Crystal & Symmetry & Method & Result & experimental value \\
\hline
B$_2$MnTa$_2$ & #127 & r2SCAN & elastic constant (C11) 501 GPa; elastic constant (C12) 108 GPa; elastic constant (C13) 157 GPa; elastic constant (C33) 466 GPa; elastic constant (C44) 247 GPa; elastic constant (C66) 197 GPa & - \\
Ga$_6$Rh & #15 & r2SCAN & volume 16.3 Å³ per atom & - \\
LaPtGe3 & I4mm & r2SCAN & energy of formation -0.80 eV per atom & - \\
zinc blende AsIn & - & r²SCAN+rVV10 & electron density of states mass 0.014 m_e; effective density of conduction states at 300 K 4.2e+16 per cm³; distance to the next conduction band 3.99 eV; hole mass 0.43 m_e; hole density of states mass 1.3 m_e; effective density of valence states at 300 K 3.8e+19 per cm³ & hole mass = 0.4 m_e (single value) \\
antiperovskite Mn4N & Pm-3m & r2SCAN & permittivity at 633 nm (ε1) 7.8; permittivity at 633 nm (ε2) 17 & - \\
YNiSn & P-62m & r2SCAN & volume 19.8 Å³ per atom & YNiSn (Pnma): volume = 20.23 Å³/atom (diffraction) \\
Al$_2$BaPt & #166 & r2SCAN & energy of formation -0.81 eV per atom & - \\
CsPbCuF6 & Imma & r2SCAN & net moment 0.00 μB per atom & - \\